DFT results

| compound | symmetry | case | theory | volume [Å³ per atom] | experiment |
|---|---|---|---|---|---|
| Al₂CuAgSe₄ | Pmm2 | - | r²SCAN | 23.0 | - |
| Tl₂ScYSe₄ | P2/m | - | r²SCAN | 27.7 | - |
| NbCoCu4 | F-43m | -1.5% biaxial strain in the (001) plane | r2SCAN+rVV10 | 11.9 | - |
| Heusler Co₂MnSi | Fm3̄m | - | PET-OMat-S (machine-learned potential) | 11.2 | volume = 11.09 Å³/atom (diffraction) |
| Sn₃Ge₁₂Pb | P3m1 | - | r²SCAN | 26.1 | - |
| Al₂La₆NO | Fm3̄m | (110) biaxial strain, ε = -1% | MACE-MPA-0 (machine-learned potential) | 25.5 | - |
| CsMgAlP2 | C2/m | - | r²SCAN | 27.6 | - |
| Pt2Se3 | R-3m | - | r2SCAN+D3(BJ) | 20.1 | - |
| Pd₄Hf₃Si₄ | Immm | - | HSE | 15.8 | - |
| C₂H₆Mg | P2₁/c | - | HSE06+D3(BJ) | 8.2 | - |
| Pt₂Zr₃S₇Se₃ | P3m1 | - | r2SCAN+D3(BJ) | 21.8 | - |
| SnPb₇S₈ | Fm3̄m | - | HSE | 26.3 | - |
| Co₂VTa | P2₁/m | - | r²SCAN | 12.9 | - |
| Ni₂ZrSi₂ | I4/mmm | (001) biaxial strain, ε = +1% | r²SCAN | 13.7 | unstrained Ni2ZrSi2 (I4/mmm): volume = 13.61 Å³/atom (diffraction) |
| MoCs₃O₃H₃ | R3 | - | r²SCAN | 20.5 | - |
| YbKO₂ | R3̄m | - | HSE | 15.2 | - |
| Zn₂ZrHf₅O₂ | Amm2 | - | r²SCAN | 16.3 | - |
| In₃AuPt | P2/m | - | PET-OMat-S (machine-learned potential) | 22.1 | - |
| rhombohedral BiFeO3 | R3c | - | SevenNet-l3i5 (machine-learned potential) | 12.9 | volume = 12.48 Å³/atom (diffraction) |
| TaSn₂MnO₈ | Cmm2 | - | GGA-PBEsol | 11.7 | - |
| HgO | Pm3̄m | - | r²SCAN | 13.4 | HgO (Imm2): volume = 16.13 Å³/atom (diffraction) |
| ScYN₂ | C2/m | ε_[010] = -3%, uniaxial | MACE-MPA-0 (machine-learned potential) | 13.0 | - |
| SnHgAg₂S₃Se | P1 | - | SevenNet-0 (machine-learned potential) | 26.5 | - |
| B₇N₂P₂As₃ | Cm | - | HSE | 10.6 | - |